Computed values

rigid-ion Morse (force field) gives MgZnO2 [Pm] (+2% biaxial strain in the (010) plane, other dimensions held) an E_strained − E_unstrained of 7.934 meV per atom and an average of the two in-plane principal stresses (tension taken as positive) of 5.156 GPa.

DFT-PBEsol gives PdAuBi8 [C222] a maximum first-shell Bi–neighbour separation r_max of 3.582 angstrom.

DFT-PBEsol predicts that Hf7Ba2O16 [R-3] has a lattice parameter along the a axis of 6.413 angstrom, a c-axis lattice parameter of 26.95 angstrom, a density of 9.240 g/cm³ and an average nearest-neighbor distance ⟨dNN⟩ of 2.123 angstrom.

PET-OMAD-S (machine-learned potential) gives Ga5InN6 [P-3m1] an E_form of -0.09 eV atom⁻¹.

DFT-r2SCAN gives MoWTaN3 [R3] ((0001)-plane biaxial strain: +1.5%, cell clamped out of plane) a near-Fermi-level density of states (DOS, window half-width ≈ 0.2 eV) of 0.498 states/eV per atom, an E_strained − E_unstrained of 11.62 meV per atom and an average of the two in-plane principal stresses (tension taken as positive) of 11.60 GPa.

DFT-PBEsol gives Ag3Ir3Mo2W4 [Pm] an E_form of 0.20 eV atom⁻¹.

HSE06@PBE predicts that hexagonal lithium iodide has a calculated smallest valence-to-conduction band gap at the same k-point of 5.358 eV. In experiments on LiI (P63mc), the optical gap is 6.12 eV (film, exciton spectrum).

HSE06@PBE predicts that ordered Cd0.5Zn0.5SiS3 [R3] (shear strain of +1.12% between the [11-20] and [1-100] directions) has a calculated Eg of 2.37 eV.

DFT-PBEsol predicts that NiAlLa2O6 [P4/mmm] (+1% (001) biaxial strain) has a volume of 11.0 Å³ per atom.

DFT-r2SCAN gives tetrairon nitride [Pm-3m] (remark: doubtful) a volume of 11.0 Å³ per atom. When Fe4N (P-43m) is measured, the volume is 10.89 Å³/atom (diffraction).

PET-MAD-S 1.6 (machine-learned potential) predicts that In3Al2P5 [R3m] has a lowest zone-center optical phonon frequency (negative if imaginary) of 42.74 cm^-1.

RPBE gives rock-salt lead telluride a volume of 36.6 Å³ per atom. Measurements on PbTe (Fm-3m) find a volume of 29.18 Å³/atom (diffraction).

DFT-PBEsol predicts that ordered Ge1.5Si1.5N4 [Pm] (uniaxially strained by +0.75% along [100]) has a lattice parameter along the a axis of 7.881 angstrom, a cell parameter along the b axis of 2.993 angstrom, a c-axis lattice parameter of 7.843 angstrom, a density of 4.299 g/cm³, an average nearest-neighbor distance ⟨dNN⟩ of 1.771 angstrom and a shortest N–neighbor distance in the first coordination shell of 1.737 angstrom.

DFT-PBEsol gives ordered Sn0.375Ge0.375Si0.25 [P3m1] a bulk modulus B0 of 59 GPa.

DFT-PBE gives TaLaBa2O6 [R-3] an effective mass of electrons of 0.83 m_0.

DFT-r2SCAN gives ThZnSe3 [Cmcm] (remark: doubtful: it includes the strain energy of another functional's geometry) an E_form of -1.45 eV atom⁻¹.

DFT-PBEsol predicts that Li2NbBiO6 [R3] (-3% biaxial strain in the (0001) plane) has an E_strained − E_unstrained of 17.28 meV per atom and an average of the two in-plane principal stresses (tension taken as positive) of -7.642 GPa.

PET-OMAD-S (machine-learned potential) gives ordered Ta1.5Nb1.5Pb [R32] (remark: without LO-TO splitting) a highest phonon wavenumber at q = 0 (without LO–TO splitting) of 210 cm^-1.

DFT-PBE predicts that WTaHf [Imma] has a volume of 19.2 Å³ per atom.

PBE0@PBE gives a sheet of TlI (+3% biaxial strain in its plane) a calculated Eg of 4.28 eV.

DFT-PBE gives ZnHg2Te3 [C2] (+2% (100) biaxial strain) an average of the two in-plane principal stresses (tension taken as positive) of 0.270 GPa.

MACE-MPA-0 (machine-learned potential) predicts that VCaSi [P4/nmm] has a lowest zone-center optical phonon frequency (negative if imaginary) of 78.93 cm^-1.

PW91 gives ordered LiCl0.8Br0.2 [I4/mmm] (P = 8 GPa) a calculated Eg of 6.24 eV.

DFT-PBEsol gives MoTiN2 [P-6m2] a near-Fermi-level density of states (DOS, window half-width ≈ 0.2 eV) of 0.578 states/eV per atom and a Fermi-surface average of vF of 2.676 10⁵ m/s.

DFT (LDA) predicts that TiHf5N6 [C2/m] has a near-Fermi-level density of states (DOS, window half-width ≈ 0.4 eV) of 0.328 states/eV per atom.

r²SCAN+rVV10 gives tantalum disulfide [R-3m] a near-Fermi-level density of states (DOS, window half-width ≈ 0.2 eV) of 0.487 states/eV per atom and a Fermi-surface average of vF of 5.432 10⁵ m/s.

DFT-PBE predicts that body-centered cubic platinum has a volume of 15.8 Å³ per atom. When Pt (Fm-3m) is measured, the volume is 15.09 Å³/atom (diffraction).

HSE06@PBE gives ordered Ga1.5Al0.5O3 [R32] (R32-ordered, unlike-pair fraction 50%) a calculated Eg of 4.62 eV. When Ga1.5Al0.5O3 (alloy, monoclinic beta, C2/m) is measured, the band gap is 5.15 eV (film, XPS energy loss onset).

PBE+rVV10L gives Co7Ta4Ge6 [Im-3m] a net spin moment of 0.27 μ_B/atom.

DFT-PBE gives Lu2Y2La2O9 [P3m1] (uniaxially strained by +2.4% along [0001]) a volume of 14.6 Å³ per atom.

DFT-PBEsol predicts that AlVO3 [R-3] has a volume of 9.2 Å³ per atom.

DFT-PBE predicts that ZnPbSeTe [R3m] has a calculated Eg of 0.33 eV.